Task: estimate the r²SCAN+D3(BJ) result for Ti3Se2 (I4/mmm, No. 139).
Answer: length of lattice vector a 3.347 Å, c lattice constant 16.32 Å, calculated density 5.478 g/cm^3, mean nearest-neighbour (NN) spacing 2.588 Å and mean interatomic distance between selenium and its 5 nearest neighbouring atoms 2.588 Å

Q: What does r2SCAN meta-GGA give for VCo3Al2 (P4/mmm)?
A: The length of lattice vector a is 2.845 Å, the c lattice constant is 8.620 Å, the calculated density is 6.705 g/cm^3, the mean nearest-neighbour (NN) spacing is 2.452 Å and the mean interatomic distance between vanadium and its 8 nearest neighbouring atoms is 2.444 Å.

Q: What does r2SCAN meta-GGA give for Ga3Al2AsSb4 (Imm2)?
A: The length of lattice vector a is 4.283 Å, the cell parameter along the b axis is 4.288 Å, the c lattice constant is 30.23 Å, the calculated density is 4.934 g/cm^3 and the mean nearest-neighbour (NN) spacing is 2.609 Å.

Q: What does r2SCAN meta-GGA give for CdIn2SiO6 (R3, No. 146)?
A: The length of lattice vector a is 5.308 Å, the c lattice constant is 14.07 Å, the calculated density is 6.763 g/cm^3, the mean nearest-neighbour (NN) spacing is 1.913 Å, the minimum first-shell distance around O is 1.802 Å and the longest O–neighbour distance in the first coordination sphere is 1.840 Å.

Q: What does r2SCAN meta-GGA give for Zr3N2 (R-3m, No. 166) (at 4.5 GPa)?
A: The length of lattice vector a is 3.241 Å, the c lattice constant is 23.49 Å, the calculated density is 7.035 g/cm^3 and the mean nearest-neighbour (NN) spacing is 2.282 Å.

Q: What does r2SCAN meta-GGA give for chalcopyrite ZnGeAs2?
A: The length of lattice vector a is 5.673 Å, the c lattice constant is 11.20 Å, the calculated density is 5.304 g/cm^3 and the mean nearest-neighbour (NN) spacing is 2.444 Å.
Experimentally, it has a = 5.67, c = 11.15 Å and a density of 5.32 g/cm³ (chalcopyrite).

Q: What does r2SCAN meta-GGA give for PbSnSSe (R3m, No. 160) (-1% biaxial strain in the (0001) plane)?
A: The length of lattice vector a is 4.198 Å and the calculated density is 6.796 g/cm^3.

Task: estimate the r²SCAN+D3(BJ) result for BiSbSeTe2 (P2/m, No. 10) (-1.5% uniaxial strain along [010]).
Answer: length of lattice vector a 7.397 Å, cell parameter along the b axis 4.182 Å, c lattice constant 10.60 Å, calculated density 6.943 g/cm^3, mean nearest-neighbour (NN) spacing 2.994 Å and minimum first-shell distance around Bi 3.035 Å

Q: What does r2SCAN meta-GGA give for SnGeSSe (R3m) (at 1.5 GPa)?
A: The length of lattice vector a is 3.969 Å, the c lattice constant is 20.66 Å, the calculated density is 5.345 g/cm^3, the mean nearest-neighbour (NN) spacing is 2.682 Å, the minimum first-shell distance around Ge is 2.659 Å and the longest Ge–neighbour distance in the first coordination sphere is 2.964 Å.

Task: estimate the DFT (PBEsol) result for NaLiZnSe2 (Cm, No. 8).
Answer: length of lattice vector a 7.114 Å, cell parameter along the b axis 4.108 Å, c lattice constant 7.036 Å, calculated density 4.090 g/cm^3, mean nearest-neighbour (NN) spacing 2.549 Å and mean interatomic distance between selenium and its 4 nearest neighbouring atoms 2.508 Å

Task: estimate the r2SCAN meta-GGA result for HfZnAl2 (Cmmm, No. 65).
Answer: length of lattice vector a 5.719 Å, cell parameter along the b axis 5.722 Å, c lattice constant 3.996 Å, calculated density 7.565 g/cm^3, mean nearest-neighbour (NN) spacing 2.843 Å and mean interatomic distance between hafnium and its 12 nearest neighbouring atoms 2.849 Å

Q: What does r²SCAN+rVV10 give for ZrMoSe3Te (P3m1, No. 156) (at 1 GPa)?
A: The length of lattice vector a is 3.496 Å, the c lattice constant is 13.26 Å, the calculated density is 6.527 g/cm^3, the mean nearest-neighbour (NN) spacing is 2.643 Å, the minimum first-shell distance around Mo is 2.572 Å and the longest Mo–neighbour distance in the first coordination sphere is 2.574 Å.

Task: estimate the r2SCAN meta-GGA result for ordered Zr0.5Ti0.5N (P-6m2, No. 187).
Answer: length of lattice vector a 3.066 Å, c lattice constant 5.300 Å, calculated density 6.432 g/cm^3, mean nearest-neighbour (NN) spacing 2.192 Å and shortest interatomic distance involving Ti 2.172 Å

Task: estimate the r2SCAN meta-GGA result for 2H-CuAlO2 (P63/mmc).
Answer: length of lattice vector a 2.843 Å, c lattice constant 11.31 Å, calculated density 5.138 g/cm^3, mean nearest-neighbour (NN) spacing 1.875 Å, minimum first-shell distance around Al 1.903 Å and longest Al–neighbour distance in the first coordination sphere 1.903 Å
Experiment gives CuAlO2 (P63/mmc) a = 2.863, c = 11.314 Å (delafossite, 2H). Experiment gives CuAlO2 (rhombohedral, R-3m) a density of 5.104 g/cm³ (X-ray).

Q: What does r2SCAN meta-GGA give for Co3Pd (Immm, No. 71)?
A: The length of lattice vector a is 3.653 Å, the cell parameter along the b axis is 3.657 Å, the c lattice constant is 7.198 Å, the calculated density is 9.782 g/cm^3, the mean nearest-neighbour (NN) spacing is 2.564 Å and the mean interatomic distance between palladium and its 12 nearest neighbouring atoms is 2.571 Å.

Task: estimate the DFT (PBEsol) result for La4Cu2O (I4/mmm, No. 139).
Answer: length of lattice vector a 4.915 Å, c lattice constant 14.21 Å, calculated density 6.761 g/cm^3 and mean nearest-neighbour (NN) spacing 2.596 Å

Q: What does r2SCAN meta-GGA give for Ta2Co (I4/mcm) (-3% biaxial strain in the (001) plane)?
A: The length of lattice vector a is 5.897 Å, the c lattice constant is 5.082 Å, the calculated density is 15.82 g/cm^3, the mean nearest-neighbour (NN) spacing is 2.547 Å, the minimum first-shell distance around Co is 2.541 Å and the longest Co–neighbour distance in the first coordination sphere is 2.551 Å.
Experiment gives unstrained Ta2Co (I4/mcm) a = 6.116, c = 4.969 Å (diffraction).

Task: estimate the r2SCAN meta-GGA result for In2Ga2PSb3 (Cm, No. 8) (at 6 GPa).
Answer: length of lattice vector a 14.05 Å, cell parameter along the b axis 4.239 Å, c lattice constant 7.343 Å, calculated density 5.901 g/cm^3, mean nearest-neighbour (NN) spacing 2.491 Å and minimum first-shell distance around Ga 2.308 Å

Task: estimate the HSE06+D3 result for N (Cmcm) (+3% uniaxial strain along [010]) (remark: doubtful: two programs disagree under rev-vdW-DF2).
Answer: length of lattice vector a 4.628 Å and mean ε_trans -0.843 %

Task: estimate the r2SCAN meta-GGA result for SrSnF6 (P312, No. 149).
Answer: length of lattice vector a 5.453 Å, c lattice constant 5.320 Å, calculated density 3.883 g/cm^3 and mean nearest-neighbour (NN) spacing 2.029 Å

Q: What does r2SCAN meta-GGA give for L12 TaIr3 (Pm-3m)?
A: The length of lattice vector a is 3.898 Å, the calculated density is 21.24 g/cm^3, the mean nearest-neighbour (NN) spacing is 2.756 Å, the minimum first-shell distance around Ir is 2.756 Å and the longest Ir–neighbour distance in the first coordination sphere is 2.756 Å.
Experimentally, it has a = 3.889 Å (diffraction) and a density of 20.6 g/cm³ (approximate).

Task: estimate the r2SCAN meta-GGA result for RhPtCu4 (P4/mmm).
Answer: length of lattice vector a 2.729 Å, c lattice constant 10.11 Å, calculated density 12.17 g/cm^3 and mean nearest-neighbour (NN) spacing 2.522 Å

Task: estimate the DFT (PBEsol) result for Cs2TiF4Cl2 (C2/m, No. 12) (at 1 GPa).
Answer: length of lattice vector a 10.81 Å, cell parameter along the b axis 6.830 Å, c lattice constant 6.828 Å, calculated density 3.907 g/cm^3, mean nearest-neighbour (NN) spacing 2.278 Å and minimum first-shell distance around Ti 1.857 Å

Q: What does r2SCAN meta-GGA give for Ag3Al (I4/mmm, No. 139)?
A: The length of lattice vector a is 4.037 Å, the c lattice constant is 8.167 Å, the calculated density is 8.750 g/cm^3 and the mean nearest-neighbour (NN) spacing is 2.854 Å.
In the lab, Ag3Al (Mn type (cP20), P4332) shows a density of 8.7 g/cm³.